DFT results

Sr2ZnN2 (I4/mmm), -2% biaxial strain in the (100) plane by GLLB-SC (remark: doubtful) -> effective mass of electrons 0.44 m0
NbTiSi4 (Pmma), -4.5% isotropic strain within the (001) plane by revPBE -> DOS within ~0.4 eV of E_F 0.361 states/eV per atom
Cd2STe (P3m1) by B3PW91 -> calculated band-gap energy 1.1 eV
Ba3AsPO8 (R3m) by PBEsol+D3 -> effective mass of electrons 0.50 m0
Be2Li2CS (P4mm) by RPBE (remark: doubtful: it includes the strain energy of another functional's geometry) -> formation energy per atom -0.4 eV/atom
ZnIr2B2 (I4/mmm), -3.6% isotropic strain within the (001) plane by revPBE (remark: without LO-TO splitting) -> highest-frequency Γ mode without LO–TO splitting 731 cm⁻¹
Ti2LaNaO6 (P4/mmm) by r2SCAN (remark: doubtful) -> effective mass of electrons 0.62 m0
PdTl2Cl4 (P4/mmm) by r2SCAN -> average volume per atom 31 A^3/atom; vs observed: volume 31.39 Å³/atom (diffraction)
In3Lu (Pm-3m) by PBEsol -> average volume per atom 23 A^3/atom; vs observed: volume 23.59 Å³/atom (diffraction)
Ta2WTi (C2/c) by PW91 (remark: doubtful: it includes the strain energy of another functional's geometry) -> E − E(C2/m order, 44% unlike pairs) -0.579 meV/atom
FeRuBi2O6 (R3), under uniaxial strain of +3% in the [0001] direction, other dimensions fixed by LDA -> magnetic moment 0.4 μB per atom
BiLiCl6 (R-3) by AM05 -> average volume per atom 25 A^3/atom
TiGe (P63/mmc) by MACE-MPA-0 (machine-learned potential) (remark: without LO-TO splitting) -> highest-frequency Γ mode without LO–TO splitting 282 cm⁻¹
TiHfSrPbO6 (F-43m) by r2SCAN -> calculated band-gap energy 3.0 eV
AuCuTe (Cmcm) by TPSS -> DOS within ~0.2 eV of E_F 0.211 states/eV per atom
Hf2Li6Se7 (C2/c) by PBE (remark: doubtful) -> direction-averaged hole mass m_h (harmonic mean) 0.627 m0
MoHfN2 (P-6m2) by PET-OMat-S (machine-learned potential) -> lowest zone-center optical phonon frequency (negative if imaginary) 125.1 cm⁻¹
Ba2AgSb (Fm-3m), -1.5% biaxial strain in the (001) plane by PBEsol -> lowest zone-center optical phonon frequency (negative if imaginary) 58.24 cm⁻¹
Cs2BiAsO4 (C2) by PBE (remark: doubtful) -> direction-averaged hole mass m_h (harmonic mean) 3.510 m0
AlCoBi2O6 (Pmm2) by rev-vdW-DF2 (remark: not the ground state) -> average volume per atom 13 A^3/atom
Pb3Cd4Sr4Te3 (Cm), -1.5% isotropic strain within the (001) plane by PET-OMAD-S (machine-learned potential) -> strain energy E_s 1.817 meV/atom, mean in-plane stress σ_∥ (positive = tensile) -0.617 GPa
AlScO3 (R32) by PBE (remark: doubtful: it includes the strain energy of another functional's geometry) -> formation energy per atom -3.2 eV/atom
Mg4As2O9 (P-3), P-3 configuration, 67% heteroatomic pairs by r2SCAN (remark: doubtful: it includes the strain energy of another functional's geometry) -> formation energy per atom -2.2 eV/atom
VMgNa2F8 (I-4) by PBE+U -> lattice constant a 5.262 Å, c lattice constant 10.90 Å